Simulation summary

When γ-CuTi-type AgTi (+2.4% uniaxial strain along [110]) is calculated with optB88-vdW, the V/N is 17.3 A^3/atom. When unstrained AgTi (P4/mmm) is measured, the volume is 17.17 Å³/atom (diffraction).
We ran r2SCAN+SOC on Ga3HfZn3 (R-3m) (on the lattice of VZn3Ga3) and found that its electronic density of states near the Fermi level (within about 0.2 eV) is 0.254 states/eV per atom.
When AsBa2Rb2Sb (P4mm) is calculated with PBEsol+D3, the computed minimum direct energy gap is 0.622 eV.
When Sr4Mg2BiAsSb2 (Pm) (on the lattice of Ba4Mg2BiAsSb2) is calculated with PET-MAD-S 1.6 (machine-learned potential) (remark: without LO-TO splitting), the highest Γ-point phonon frequency is 260 cm-1.
We ran DD-RSH-CAM+SOC on CdF6Tl2Zn (P4/mmm) (+2.4% biaxial strain in the (001) plane, other dimensions held) and found that its computed energy gap is 6.47 eV.
When Al2MoN4V (P3m1) is calculated with PBEsol, the V/N is 8.9 A^3/atom.
When AuGaSe2 (P42/m) (-1% biaxial strain in the (110) plane) is calculated with r²SCAN, the V/N is 30.5 A^3/atom.
We ran r2SCAN+rVV10 on manganese aluminium boride MAB phase (Cmmm) (+2% uniaxial strain along [100]) and found that its electronic density of states near the Fermi level (within about 0.2 eV) is 0.321 states/eV per atom, its degree of spin polarisation around E_F is 53.46 %, its maximum local spin moment is 0.521 Bohr magnetons, its strain energy per atom is 3.891 meV/atom and its σ (uniaxial, tension positive) is 7.341 GPa. Measurements on unstrained Mn2AlB2 (Cmmm) find an ordered moment of 0.71 μB (for Mn, at 1.6 K, by neutron diffraction).
We ran PET-OMat-S (machine-learned potential) on Ba3Se2Sr3Te4 (C2) and found that its transverse wave speed c_T in a polycrystalline solid is 2.011 km s⁻¹ and its elastic Debye temperature θ_D is 195.9 K.
When alpha-stannous sulfide (+1.5% biaxial strain in the (001) plane) is calculated with PBEsol, the lowest zone-center optical phonon frequency (negative if imaginary) is 34.41 cm-1.
We ran PET-OMat-S (machine-learned potential) on As2BeCs4 (R-3m) (remark: without LO-TO splitting) and found that its highest Γ-point phonon frequency is 738 cm-1.
We ran HSE06 on Ca2NiRh3 (R-3m) (+2% uniaxial strain along [1-100], other dimensions held) and found that its electronic density of states near the Fermi level (within about 0.2 eV) is 0.576 states/eV per atom, its strain energy per atom is 4.201 meV/atom and its σ (uniaxial, tension positive) is 3.872 GPa.
When RhPt5 (Cmmm) (-3% biaxial strain in the (010) plane) is calculated with MACE-MPA-0 (machine-learned potential) (remark: without LO-TO splitting), the highest Γ-point phonon frequency is 205 cm-1.
We ran HSE06 on LaO6PbSrTa (Cm) (on the lattice of BaSrLaTaO6) and found that its nearest-neighbor distance averaged over all atoms is 2.137 angstrom and its ⟨d_NN⟩ (Pb site, 5-fold coordination) is 2.584 angstrom.
When As2CdP2PbSr4 (Pm) is calculated with r²SCAN (remark: doubtful), the electron effective mass is 0.89 m_0.
When In3GaAlSb5 (Imm2) is calculated with r²SCAN, the lowest zone-center optical phonon frequency (negative if imaginary) is 36.98 cm-1, the lattice thermal conductivity (κ_xx + κ_yy + κ_zz)/3 at 300 K is 11.16 W/m·K and the directionally averaged lattice thermal conductivity at 300 K without isotope scattering is 11.24 W/m·K.
We ran PET-OMAD-S (machine-learned potential) on MnP-type nickel monosilicide (Pnma) (+1% biaxial strain in the (100) plane) (remark: without LO-TO splitting) and found that its highest Γ-point phonon frequency is 403 cm-1. As measured, NiSi (Pnma) has a highest zone-centre phonon of 398 cm⁻¹ (film, Raman scattering at room temperature).
When BaClI3Sr (R3m) is calculated with r²SCAN, the directional harmonic mean hole mass ⟨1/m_h*⟩⁻¹ is 0.996 m_0 and the highest phonon frequency at q = 0 for the cell used in the calculation is 133.5 cm-1.
We ran HISS on AlCaGa3 (I4mm) and found that its electronic density of states near the Fermi level (within about 0.2 eV) is 0.159 states/eV per atom.
We ran HSE06 on AlMgPt2 (I4/mmm) (on the lattice of MgPt2In) (remark: without LO-TO splitting) and found that its highest Γ-point phonon frequency is 300 cm-1.
When BCu2GaTe4 (I-4) (-0.5% uniaxial strain along [100]) is calculated with r²SCAN, the V/N is 24.4 A^3/atom.
We ran r²SCAN on MnPbRb2S4 (I-42m) (remark: not the ground state) and found that its highest phonon frequency at q = 0 for the cell used in the calculation is 316.4 cm-1 and its maximum local spin moment is 4.385 Bohr magnetons.
When PdPt2Sb2 (R-3m) (+2% uniaxial strain along [1-100], other dimensions held) is calculated with r²SCAN, the lowest zone-center optical phonon frequency (negative if imaginary) is 58.81 cm-1.
We ran TM on Ni4TeS3 (Pm) (+0.75% uniaxial strain along [100]) and found that its electronic density of states near the Fermi level (within about 0.2 eV) is 0.735 states/eV per atom.